Computed values

When cubic W3Pb (Pm-3n, cubic) (+1.5% biaxial strain in the (111) plane) is calculated with GGA-PBEsol, the reflectance at 589 nm is 57.06 %, the refractive index at 589 nm is 4.731, the refractive index at 193 nm is 2.159 and the extinction coefficient at 193 nm is 2.553.
When hexagonal ordered Ta0.5Nb0.5Co2 (P63mc, hexagonal) (spins ferromagnetic) is calculated with r²SCAN, the net magnetic moment is 1.22 μB per atom.
Experiment gives unstrained TiGe2 (Fddd) a band gap of 0 eV (metallic, no gap). When C54 TiGe2 (Fddd) (+3% uniaxial strain along [100], other dimensions held) is calculated with HSE06, the calculated band gap is 0.00 eV.
When tetragonal VIr4Ni3 (I4/mmm, tetragonal) is calculated with LDA, the density of states within about 0.2 eV of the Fermi level is 1.172 states/eV per atom.
When hexagonal PdCo3 (P-6m2, hexagonal) is calculated with MS2, the net magnetic moment is 1.38 μB per atom.
When YRu2GeSi (I4mm) is calculated with PBEsol+SOC, the density of states within about 0.2 eV of the Fermi level is 0.544 states/eV per atom.
Experimentally, C4H5N2O3P (P21/c) at ambient pressure has a volume of 10.90 Å³/atom (293 K, diffraction). When C4H5N2O3P (P21/c) (at 4 GPa) is calculated with rVV10, the volume is 8.7 Å³ per atom.
When CrCu3 (I4/mmm) is calculated with HSE06, the formation energy is 0.08 eV per atom.
When rhombohedral ordered Si0.2Ge0.8 (R-3m, rhombohedral) (at 3 GPa) is calculated with GGA-PBEsol (remark: doubtful: the gap is so narrow that the bands may be inverted), the hole mass (harmonic mean over directions) is 0.075 m_e.
We ran TM on monoclinic LuGaCl6 (C2, monoclinic) and found that its onset of strong absorption (10 per μm) is 4.142 eV, its reflectance at 589 nm is 10.23 %, its refractive index at 589 nm is 1.941, its extinction coefficient at 589 nm is 0.000, its refractive index at 193 nm is 2.462 and its extinction coefficient at 193 nm is 0.772.
We ran vdW-DF2 on Hg3Zn2Se5 (Cm) (+3% uniaxial strain along [100]) and found that its energy relative to the unstrained cell is 3.987 meV/atom and its uniaxial stress, positive in tension is 1.435 GPa.
When tetragonal ordered MnAlSi0.75Ge0.25 (I4mm, tetragonal) (spins ferromagnetic) is calculated with GGA-PBEsol, the formation energy is -0.31 eV per atom.